We ran PBEsol on HSE06 bands + SOC on wurtzite boron phosphide (remark: doubtful) and found that its μn (directional avg., T = 300 K) is 3414 cm²/(V s), its μn (⊥ c, T = 300 K) is 2717 cm²/(V s), its electron mobility (∥ c, 300 K) is 4809 cm²/(V s), its μe along the stress axis at 300 K is 4809 cm²/(V s), its electron mobility μe at 300 K averaged over directions normal to the stress axis is 2717 cm²/(V s) and its p-type carrier mobility at 300 K (orientational average) is 1958 cm²/(V s). Experiment gives BP (F-43m) an electron mobility of 120 cm²/(V s) (300 K, drift mobility, purest material) and a hole mobility of 500 cm²/(V s) (300 K, drift mobility, purest material). Experiment gives BP (zincblende, F-43m) an electron mobility of 120 cm²/(V s) (300 K, drift mobility). We ran TPSS on zinc-blende ZnS (F-43m) (+3% biaxial strain in the (001) plane) and found that its V/N is 20.2 Å3/atom. Measurements on unstrained ZnS (F-43m) find a volume of 19.78 Å³/atom (diffraction). We ran WC on rhombohedral KAsS₂ (R3̄m, No. 166) and found that its computed lowest direct bandgap is 1.716 eV. When B2 TiRu (Pm-3m) is calculated with PBEsol, the ρ_calc is 8.751 g/cm^3, the mean nearest-neighbour distance is 2.638 Å, the unit-cell parameter a is 3.046 Å and the average of the 8 shortest interatomic distances from the Ru site is 2.638 Å. When it is measured, a = 3.06 Å (CsCl type). When rock salt lead(II) telluride (+1.5% biaxial strain in the (001) plane) is calculated with PBEsol, the V/N is 34.4 Å3/atom. In the lab, unstrained PbTe (Fm-3m) shows a volume of 33.73 Å³/atom (diffraction). When trigonal TaNbSi (P3m1, No. 156) is calculated with PET-OMAD-S (machine-learned potential), the softest optical mode frequency at q = 0 (negative if unstable) is 152.6 cm⁻¹. When trigonal W₂Ag (P3̄m1, No. 164) is calculated with LDA, the DOS near EF (about ±0.2 eV) is 0.669 states/eV per atom and the ⟨vF⟩ is 4.641 10⁵ m/s. When tetragonal PbTiSe₃ (P4mm, No. 99) is calculated with LAK, the V/N is 30.3 Å3/atom. We ran PBE0 on tetragonal BInN₂ (I4̄2d, No. 122) and found that its computed lowest direct bandgap is 3.827 eV. We ran PET-OMat-S (machine-learned potential) on calcite calcium carbonate (at 10 GPa) and found that its V/N is 11.4 Å3/atom. When CaCO3 (R-3c) at ambient pressure is measured, the volume is 12.27 Å³/atom (diffraction). We ran PBEsol on cubic TaWVRu (F4̄3m, No. 216) and found that its DOS near EF (about ±0.2 eV) is 0.613 states/eV per atom, its ⟨vF⟩ is 3.037 10⁵ m/s, its polycrystalline shear modulus in the Voigt-Reuss-Hill approximation is 109.3 GPa, its VRH Young's modulus is 289.3 GPa, its elastic tensor component C11 is 472.3 GPa and its elastic tensor component C12 is 173.6 GPa. We ran PBE on anti-CdI2-type tantalum hemicarbide (+3% uniaxial strain along [0001], other dimensions held) (remark: doubtful) and found that its ⟨vF⟩ is 3.842 10⁵ m/s. When tetragonal WMoC (I4̄m2, No. 119) is calculated with PBE, the DOS near EF (about ±0.2 eV) is 0.409 states/eV per atom. We ran PBEsol on cubic Hf₃TiC₄ (Pm3̄m, No. 221) and found that its speed of sound (longitudinal, polycrystalline) is 6.735 km/s, its vt (polycrystal) is 4.120 km/s and its Debye temperature ΘD from the average sound velocity is 596.4 K. When tetragonal TaHfWC₃ (I4mm, No. 107) is calculated with revPBE, the DOS near EF (about ±0.2 eV) is 0.332 states/eV per atom. When trigonal AuCu₂In (P3m1, No. 156) is calculated with PBE (remark: doubtful), the ⟨vF⟩ is 9.139 10⁵ m/s. When D022 TiAl3 (I4/mmm) is calculated with PBEsol, the ρ_calc is 3.435 g/cm^3, the mean nearest-neighbour distance is 2.698 Å, the unit-cell parameter a is 3.815 Å, the unit cell dimension c is 8.556 Å and the average of the 12 shortest interatomic distances from the Ti site is 2.810 Å. In experiments on TiAl3 (I4/mmm), the density is 3.369 g/cm³ (D0_22) and a = 3.849 Å (tetragonal). We ran r2SCAN on LuAg (Pm-3m) and found that its electrical resistivity at 300 K is 13.9 uOhm cm. When tetragonal In₂AlAs₃ (I4̄m2, No. 119) is calculated with revPBE+D3(BJ), the computed band gap is 0.39 eV. When tetragonal ScInN₂ (P4/mmm, No. 123) is calculated with PBEsol (remark: doubtful), the one-third of the trace of the high-frequency dielectric tensor is 10.79 and the long-wavelength index of refraction (isotropic average) is 3.284. We ran PET-OMAD-S (machine-learned potential) on antifluorite beryllium carbide and found that its bulk modulus is 195 GPa. We ran MACE-MPA-0 (machine-learned potential) on hexagonal LuPdGe (P6₃mc, No. 186) and found that its elastic tensor component C44 is 44.06 GPa, its Poisson's ratio from the Hill-averaged bulk and shear moduli is 0.345, its speed of sound (longitudinal, polycrystalline) is 4.010 km/s, its vt (polycrystal) is 1.952 km/s and its Debye temperature ΘD from the average sound velocity is 244.0 K. When trigonal PtCuAl₃ (P3m1, No. 156) is calculated with LDA, the enthalpy of formation is -0.63 eV atom⁻¹. When TiIr3 (I4/mmm) is calculated with r2SCAN, the direction-averaged resistivity scaling figure of merit (ρ0λ) is 9.225 10⁻¹⁶ Ω m², the ρλ figure of merit for basal-plane transport is 9.475 10⁻¹⁶ Ω m², the ρλ along the c-axis is 8.761 10⁻¹⁶ Ω m², the Poisson's ratio from the Hill-averaged bulk and shear moduli is 0.253, the speed of sound (longitudinal, polycrystalline) is 5.577 km/s and the vt (polycrystal) is 3.207 km/s. We ran TPSS on cubic Hf₃TaC₄ (Pm3̄m, No. 221) (remark: doubtful) and found that its DOS near EF (about ±0.4 eV) is 0.194 states/eV per atom. When trigonal SiGe (P3̄m1, No. 164) (+3% biaxial strain in the (0001) plane) is calculated with GFN1-xTB (tight binding), the V/N is 24.1 Å3/atom. When orthorhombic Hf₂TiC₃ (Immm, No. 71) is calculated with PET-OMAD-S (machine-learned potential), the polycrystalline shear modulus in the Voigt-Reuss-Hill approximation is 160.1 GPa, the VRH Young's modulus is 389.9 GPa, the Poisson's ratio from the Hill-averaged bulk and shear moduli is 0.218, the speed of sound (longitudinal, polycrystalline) is 6.473 km/s, the vt (polycrystal) is 3.887 km/s and the Debye temperature ΘD from the average sound velocity is 566.8 K. When cubic TiNb₃H₈ (Pm3̄m, No. 221) is calculated with PBE, the computed band gap is 0.00 eV. We ran PBEsol on antifluorite rubidium sulphide (at 8 GPa) and found that its bulk modulus is 49 GPa. When cubic CuAg₃I₄ (P4̄3m, No. 215) is calculated with PBE, the speed of sound (longitudinal, polycrystalline) is 2.676 km/s, the vt (polycrystal) is 1.181 km/s and the Debye temperature ΘD from the average sound velocity is 122.0 K. We ran LDA on cubic indium(III) phosphide (F4̄3m, No. 216) and found that its V/N is 24.6 Å3/atom. Experimentally, it has a volume of 25.27 Å³/atom (diffraction). We ran PBEsol on cubic Na₄Br₃F (Pm3̄m, No. 221) and found that its bulk modulus is 24 GPa.